When GdCd4O(BO3)3 (Cm) is calculated with rev-vdW-DF2, the formation enthalpy is -2.13 eV per atom.
When Al₃Sc₂Y₃O₁₂ (#230) is calculated with r2SCANh, the formation enthalpy is -3.74 eV per atom.
We ran optB86b-vdW on BSb (#216) and found that its calculated energy gap is 0.76 eV.
We ran r²SCAN on hexagonal CrH (#194) and found that its cell parameter a is 2.814 angstrom and its unit-cell parameter c is 4.538 angstrom. Experimentally, it has a = 2.719, c = 4.433 Å (powder, 8 K, neutron diffraction).
When SnBa₂CsS₄Cl (#14) is calculated with BEEF-vdW, the formation enthalpy is -1.68 eV per atom.
When CdCl₂ (#166) is calculated with revPBE (remark: it relaxed far from the starting structure; without LO-TO splitting), the highest Γ-point phonon frequency is 199 cm⁻¹.
We ran QSGW with the vertex on AlAgTe₂ (#122) (cell and ions relaxed in r2SCAN+rVV10) and found that its calculated min. direct gap is 2.45 eV. As measured, it has a band gap of 2.27 eV (chalcopyrite, direct).
When Heusler AlHfPd₂ (#225) is calculated with GGA-PBEsol, the cell parameter a is 6.355 angstrom. In experiments on AlHfPd2 (Fm-3m), a = 6.373 Å (polycrystal, powder X-ray diffraction).
We ran rev-vdW-DF2 on A15 IrCr₃ and found that its atomic volume is 12.4 Å3/atom. As measured, it has a volume of 12.71 Å³/atom (diffraction).
We ran BEEF-vdW on PtTe (R-3m) and found that its longitudinal elastic wave velocity is 2.67 km s⁻¹, its transverse elastic wave velocity is 1.38 km s⁻¹ and its Debye temperature θ_D is 153 K.
We ran SCAN on sillenite Bi₁₂SiO₂₀ and found that its formation enthalpy is -1.33 eV per atom.
When rhombohedral SbI3 (R-3) is calculated with LDA, the atomic volume is 38.0 Å3/atom. In the lab, it shows a volume of 42.20 Å³/atom (diffraction).